Simulation summary

cesium monosilicide (Cmcm, no. 63), (0 0 1)-oriented surface, 5.8-Å-thick slab | PBEsol | calculated energy gap 0.00 eV
CdAu (R-3m, no. 166), (11-20)-oriented surface, 9.0-Å-thick slab | optB88-vdW | calculated energy gap 0.00 eV
GaBNP (P3m1, no. 156) | PBE | maximum zone-centre vibrational frequency of the computational cell 858.6 cm⁻¹
orthorhombic palladium monosilicide, (1 0 0)-oriented surface, 11.1-Å-thick slab | rev-vdW-DF2 | N(E) within ~0.2 eV of EF 0.373 states/eV per atom
hexagonal molybdenum ditelluride, nanosheet, 3-layer | SCAN | calculated smallest direct gap 1.152 eV [expt.: bulk MoTe2 (P63/mmc): smallest direct gap 1.06 eV (spectroscopic ellipsometry)]
Hf3Sn3S6Te5Se (P31m, no. 157) | PBE+D3(BJ) | formation energy from the elements -0.77 eV/atom
Cd3Na2SeS3 (R3m, no. 160) | PBEsol | hole effective mass mh* harmonically averaged over directions 0.439 m_e | alloy formation enthalpy from the P-43m parent compounds Na2Cd3S4 and Na2Cd3Se4 0.458 meV/atom
beta-cristobalite SiO2 (I-42d), (110) surface, 5.3 Å film | PBE | electron affinity χ 3.07 eV [expt.: SiO2 (amorphous): electron affinity 0.9 eV (298 K)]
magnesium sulphide (P6_3mc, no. 186), indium incorporated on the magnesium sublattice (In_Mg) (site 1 of 2), substitution level 1/16 | r2SCAN+rVV10 (remark: doubtful: the moment doesn't fit the electron count, so bands are partly filled on this k-mesh) | net magnetic moment of the simulation cell (spin only) 0.778 Bohr magnetons | largest on-site spin moment 0.166 Bohr magnetons
gallium(II) sulfide (R-3m, no. 166), nanosheet, 2-layer | PBE0+D3(BJ)-ATM | ionisation energy 6.84 eV [expt.: GaS (P63/mmc): ionisation energy 6.5 eV]
AlGa2N3 (Imm2, no. 44), (0 1 0)-oriented surface, 14.2-Å-thick slab | PBE | ionisation energy 5.84 eV
RhAl3 (P4/mmm), (110) surface, 6.0 Å film | WC | N(E) within ~0.2 eV of EF 0.643 states/eV per atom
caesium tetrafluorobromate (Immm, no. 71), neutral vacant fluorine site (Va_F) (site 1 of 3), 24-atom supercell | LDA | net magnetic moment of the simulation cell (spin only) 1 Bohr magnetons | largest on-site spin moment 0.577 Bohr magnetons
chalcopyrite magnesium silicon nitride, neutral vacant silicon site (Va_Si), 32-atom supercell | r2SCAN | net magnetic moment of the simulation cell (spin only) 4 Bohr magnetons | largest on-site spin moment 0.576 Bohr magnetons
ordered Mg0.5Cd0.5Se (R3m, no. 160), (11-20)-oriented surface, 6.4-Å-thick slab | PBEsol | electron affinity χ 3.85 eV
ordered In0.5Al0.5P0.5Sb0.5 (R3m, no. 160), neutral vacant antimony site (Va_Sb), pure-element reservoirs, 28-atom supercell | LDA (remark: doubtful) | formation enthalpy 0.62 eV